DFT results

Experimentally, Sc2Te3 (hexagonal) has a density of 5.29 g/cm³ (298 K). At the HSE06+D3 level, orthorhombic scandium(III) telluride [Immm] shows a computed least direct gap of 1.26 eV, a density of 5.58 g/cm³ and an energy above competing phases of 46 meV/atom.
At the HSE06 level, Ca2AuP [R-3m] shows a computed least direct gap of 1.09 eV, a density of 4.69 g/cm³ and an energy above competing phases of 91 meV/atom.
At the HSE06 level, orthorhombic YTa2NbO6 [Ama2] shows a computed least direct gap of 2.12 eV and a computed band gap with spin-orbit coupling of 2.03 eV.
Measurements on BaZrO3 (Pm-3m) find a smallest direct gap of 4.86 eV (cubic perovskite, UV-visible transmittance). At the r2SCAN level, cubic BaZrO3 [Pm-3m] shows a computed least direct gap of 3.96 eV.
At the HSE06 level, Ba2BiAlO6 [Fm-3m] shows a computed least direct gap of 1.19 eV.
According to r2SCAN+rVV10, CdI [R-3m] has a computed least direct gap of 2.18 eV.
According to HSE06, trigonal WB2S4 [P3m1] has a computed least direct gap of 2.67 eV and a computed band gap with spin-orbit coupling of 1.97 eV.
According to HSE06, rhombohedral Mg4Ta2WO12 [R-3] has a computed least direct gap of 4.67 eV and a computed band gap with spin-orbit coupling of 4.42 eV.
According to HSE06, tetragonal Ba2CaZn2As2F4 [I4/mmm] has a computed least direct gap of 1.29 eV.
According to HSE06, LiTl2CrF6 [P-3m1] has a computed least direct gap of 4.92 eV.
At the HSE06 level, orthorhombic potassium osmate [Pbam] shows a computed least direct gap of 2.10 eV.
At the HSE06 level, monoclinic K2InAlSn4 [Cc] shows a computed least direct gap of 1.20 eV.
According to HSE06, TlScSe2 [P63/mmc] has a computed least direct gap of 2.10 eV.
At the HSE06 level, MgS [F-43m] shows a computed least direct gap of 4.53 eV.
According to HSE06, tetragonal Sr2Mn2BiSbH2 [P4mm] has a computed least direct gap of 1.33 eV, a density of 5.67 g/cm³ and an energy above competing phases of -78 meV/atom.
At the HSE06 level, orthorhombic Li2GaGeO3N [Ama2] shows a computed least direct gap of 4.59 eV, a density of 4.05 g/cm³ and an energy above competing phases of 18 meV/atom.
At the HSE06+D3 level, orthorhombic thionyl fluoride [Pmn2_1] shows a computed least direct gap of 7.31 eV, a density of 2.07 g/cm³ and an energy above competing phases of -25 meV/atom.
At the HSE06 level, orthorhombic Mg3CdO4 [Pmn2_1] shows a computed least direct gap of 3.86 eV, a computed band gap with spin-orbit coupling of 3.74 eV, a density of 4.04 g/cm³ and an energy above competing phases of 76 meV/atom.
At the r2SCAN+rVV10 level, monoclinic NaGaSb4 [C2] shows a computed least direct gap of 0.95 eV.
At the HSE06 level, rhombohedral GaSi2AsTe6 [R3] shows a computed least direct gap of 1.08 eV.
At the HSE06 level, rhombohedral Rh3IrO6 [R3] shows a computed least direct gap of 2.30 eV.
At the HSE06 level, monoclinic CuVF5 [C2/c] shows a computed least direct gap of 2.41 eV.
According to HSE06, rhombohedral LiBaMgInTe3 [R3m] has a computed least direct gap of 1.75 eV and a computed band gap with spin-orbit coupling of 1.62 eV.
At the HSE06 level, hexagonal Ba2AgAsTe [P6_3/mmc] shows a computed least direct gap of 1.17 eV.